Computed values

r²SCAN+rVV10 run on Ag2TaNbO6 in R-3, rhombohedral finished: electron effective mass = 0.48 m_e
vdW-DF-C09 run on InSi2NbO8 in I-4m2, tetragonal finished: electron effective mass = 1.55 m_e
PBE run on Ge2CO6 in C222, orthorhombic, at 5 GPa finished: electron effective mass = 0.49 m_e
PBE run on WSeO6 in P2_1, monoclinic finished: electron effective mass = 0.84 m_e
PBEsol run on Ga3AlSbPAs2 in Pm, +1.5% biaxial strain in the (001) plane (remark: doubtful) finished: electron effective mass = 0.14 m_e
PBE run on rock-salt KBr in Fm-3m, cubic, at 3 GPa finished: electron effective mass = 0.36 m_e [experiment: KBr (Fm-3m) at ambient pressure: electron mass = 0.7 m_e (polaron mass, low temperature, cyclotron resonance)]
PBE run on CsFeS2 in Immm, orthorhombic, +0.5% uniaxial strain along [010] (remark: doubtful: it relaxed to a cell whose proportions differ from the given one's by over 8%) finished: electron effective mass = 3.08 m_e
AM05 run on NbSeI2, 2D slab (remark: doubtful) finished: electron effective mass = 0.37 m_e
PBEsol run on InGaAlN3 in Imm2, orthorhombic finished: electron effective mass = 0.15 m_e
LDA run on Ga5AlAs6 in Cm, monoclinic finished: electron effective mass = 0.02 m_e
LDA run on BAlPSb in P3m1, trigonal finished: electron effective mass = 0.26 m_e
r2SCAN run on Sr3Hf2SnO9 in P4/mmm, tetragonal finished: electron effective mass = 0.44 m_e
rSCAN run on chalcopyrite CuInS2 (remark: doubtful: the gap is so narrow that the bands may be inverted) finished: electron effective mass = 0.05 m_e [experiment: electron mass = 0.16 m_e]
PBE run on α-quartz-type AlPO4, at 15 GPa finished: electron effective mass = 0.46 m_e
rev-vdW-DF2 run on MoBr6 in Im-3m, cubic finished: electron effective mass = 1.40 m_e
r²SCAN+D3(BJ) run on Al4Te2SeS in P3m1 finished: electron effective mass = 0.44 m_e
PBEsol run on Sc2InGaO6 in R3, rhombohedral, +2% biaxial strain in the (11-20) plane, other dimensions held finished: electron effective mass = 0.45 m_e
PBEsol run on Bi2ScAlO6 in P4/mmm, tetragonal finished: electron effective mass = 0.16 m_e
r²SCAN+rVV10 run on FeC2N2O2 in C2/m, monoclinic finished: electron effective mass = 2.46 m_e
PBEsol run on SiGeAs2O in P2_1, monoclinic finished: electron effective mass = 0.31 m_e
PBE+D2 run on Ge4SSe2Te in Pm, monoclinic, +3.6% uniaxial strain along [100] finished: electron effective mass = 0.35 m_e
PBEsol+D3(BJ) run on rhombohedral WS2, -0.75% biaxial strain in the (0001) plane finished: electron effective mass = 0.45 m_e
GLLB-SC run on Ge2SSe in Pmn21 finished: electron effective mass = 0.30 m_e
LDA run on LiBiBr4, sheet, -0.5% biaxial strain in its plane finished: electron effective mass = 0.37 m_e